| Compound | Space group | Case | Functional | Remark | Result | measured |
|---|---|---|---|---|---|---|
| beta-gallium monosulfide | - | +4.5% equibiaxial strain in (0001) | LDA | - | lowest optical phonon at the zone centre (negative if imaginary) 20.94 cm⁻¹ | - |
| PtSnS2Se2 | P2/m | - | MACE-MPA-0+D3(BJ) (machine-learned potential) | - | shear modulus (Hill average) 25.84 GPa; Young's modulus (Hill average) 66.88 GPa; Poisson's ratio (Hill average) 0.294 | - |
| MoAl2B2 | Imm2 | - | PBEsol | - | lattice constant a 3.182 Å; lattice constant b 7.076 Å; lattice constant c 5.492 Å; density 4.607 g/cm³; mean distance to the nearest neighbour 2.025 Å | - |
| fcc palladium | - | - | PBE | - | bulk modulus 167 GPa | bulk modulus = 193.1 GPa (fcc, 298 K, derived from single-crystal elastic constants) |
| demicheleite-(I) (bismuth thioiodide) | Pnma | -1.5% axial strain in the [100] direction | rev-vdW-DF2 | doubtful | hole mass (harmonic mean over directions) 1.093 m_e | - |
| cesium trichlorostannate (CsSnCl3) | Pm-3m | constrained to the CsGeCl3 lattice | PBEsol | - | computed band gap 0.00 eV | unstrained CsSnCl3 (cubic perovskite, Pm-3m): band gap = 2.83 eV (powder, 300 K, UV-visible diffuse reflectance) |
| SnSiC2 | P3m1 | - | MACE-MPA-0 (machine-learned potential) | - | lowest optical phonon at the zone centre (negative if imaginary) 163.4 cm⁻¹ | - |
| Ba2SnTiO6 | Fm-3m | - | HSE06 | - | computed band gap 4.19 eV | - |
| Zn4Te2SSe | P1 | - | PBE+D4 | doubtful: it includes the strain energy of another functional's geometry | energy of formation -0.63 eV/atom | - |
| copper monoxide (CuO) | P4_2/mmc | - | r2SCAN | - | volume 10.7 Å³/atom | CuO (C2/c): volume = 9.85 Å³/atom (diffraction) |
| InAlN2 (indium aluminum nitride) | P3m1 | - | LDA (VWN) | - | computed band gap 0.32 eV | Al0.5In0.5N (alloy, wurtzite, P63mc): optical gap = 2.56 eV (film, sputtered on sapphire, degenerate n-type 10^20-10^21 cm-3, Burstein-Moss shifted) |
| GaInPAs | Pmm2 | uniaxial strain ∥ [010]: +2.4%, transverse dimensions constant | PBE | - | energy relative to the unstrained cell 4.477 meV/atom; uniaxial stress, positive in tension 2.447 GPa | - |
| VWSi4 (vanadium tungsten silicide) | C2/m | +3% equibiaxial strain in (001) | PBE | - | lattice constant a 8.713 Å; lattice constant b 3.291 Å; lattice constant c 6.260 Å; density 6.950 g/cm³; mean distance to the nearest neighbour 2.594 Å; shortest distance from V to its first shell of neighbours 2.583 Å | - |
| ScGaAl2O6 (scandium gallium aluminum oxide) | R3 | - | SevenNet-l3i5 (machine-learned potential) | - | lowest optical phonon at the zone centre (negative if imaginary) 194.3 cm⁻¹ | - |
| Cu2CoMn3O8 (copper cobalt manganese oxide) | P2/c | - | PBE+U | - | net moment 0.86 μB/atom | - |
| Zn2SeTe | R3m | -2% biaxial strain in the (0001) plane | HSE06@PBE | - | computed smallest direct gap 1.246 eV | unstrained ZnSe0.5Te0.5 (alloy, F-43m): band gap = 2.3 eV |
| SnGe (tin germanide) | F-43m | at 4 GPa | GFN1-xTB (tight binding) | without LO-TO splitting | top optical phonon 251 cm-1 | - |
| WVC | Pna21 | - | r2SCAN | - | density 11.70 g/cm³; mean distance to the nearest neighbour 2.031 Å; lattice constant a 5.120 Å; lattice constant b 5.937 Å; lattice constant c 4.607 Å; mean distance from the V site to its 3 nearest neighbours 2.055 Å | - |
| SnSi4CGe4 | R3m | at 3 GPa | GFN1-xTB (tight binding) | - | density of states within about 0.2 eV of the Fermi level 0.118 states/eV per atom | - |
| CSi3 | P3m1 | +0.5% axial strain in the [0001] direction | GFN1-xTB (tight binding) | - | volume 16.3 Å³/atom | - |
| LiBiTi2O6 (lithium bismuth titanium oxide) | R3 | +3% equibiaxial strain in (0001) | PBEsol | - | computed band gap 2.68 eV | - |
| ZnMgAsCl | - | freestanding sheet, biaxially strained in plane by +1% | GLLB-SC | - | computed band gap 1.83 eV | - |
| MgSc2C2 (magnesium scandium carbide) | P-6m2 | +0.5% equibiaxial strain in (0001) | MACE-MPA-0 (machine-learned potential) | - | lowest optical phonon at the zone centre (negative if imaginary) -58.62 cm⁻¹ | - |
| body-centered cubic molybdenum | - | - | PBEsol | - | density of states within about 0.2 eV of the Fermi level 0.622 states/eV per atom; mean Fermi velocity 8.043 10⁵ m/s; Drude plasma energy (mean over directions) 8.841 eV; resistivity times mean free path, ρλ (mean over directions) 5.840 10⁻¹⁶ Ω m² | plasma energy = 5.78 eV (from infrared Drude fit, optical); Mo (Im-3m): product of resistivity and mean free path = 7.7 10⁻¹⁶ Ω m² (film, 295 K, by Fuchs' model, Fuchs-Sondheimer fit of resistivity against thickness) |
| zirconium nitride fluoride (ZrNF) | F-43m | +1% axial strain in the [001] direction | PBEsol | without LO-TO splitting | top optical phonon 522 cm-1 | - |
| CdZn4Se5 | I-4m2 | +2.4% biaxial strain in the (001) plane, other dimensions held | LDA | - | mean electron mass 0.07 m_e | - |
| Cu2V3BiO8 (copper vanadium bismuth oxide) | P-1 | - | PBE+U | - | lattice constant a 5.997 Å; lattice constant b 6.481 Å; lattice constant c 8.767 Å | - |
| 4H-ZnS | P63mc | +3% shear strain between [11-20] and [1-100] | HSE06@PBE | - | computed smallest direct gap 3.379 eV | unstrained ZnS (4H, P63mc): band gap = 3.85 eV |
| rubidium bromide (RbBr) | Pm-3m | - | LDA | - | volume 31.2 Å³/atom | RbBr (Fm-3m): volume = 40.65 Å³/atom (diffraction) |
| PbO | - | sheet, +1.5% biaxial strain in its plane | PBEsol | - | electron affinity 2.17 eV | - |
| MoS2 | - | sheet, +1.6% uniaxial strain in its plane, at right angles to a shortest lattice vector | non-SCC DFTB+LJ (tight binding) | - | energy relative to the unstrained cell 3.384 meV/atom; uniaxial stress, positive in tension 2.177 N/m | - |
| Ti-Ru-Al compound Ti3Ru2Al3 | Pmm2 | - | PET-OMat-S (machine-learned potential) | - | volume 15.1 Å³/atom | - |